Calculated properties

beta-oxygen [#166], at 0.5 GPa | optB88-vdW | atomic volume: 13.6 Å^3/atom
tetragonal Li4Cl2IBr [#82] | DFT (r2SCAN) | calculated band gap: 5.38 eV
rhombohedral BiBa2SbO6 [#148], ε_biax = -0.5% in the (0001) plane | vdW-DF2 | atomic volume: 16.9 Å^3/atom; vs measured: unstrained BiBa2SbO6 (R-3): volume = 15.66 Å³/atom (diffraction)
tetragonal Al2InAg3Se6 [#82], at 4 GPa | B3PW91 | calculated band gap: 2.18 eV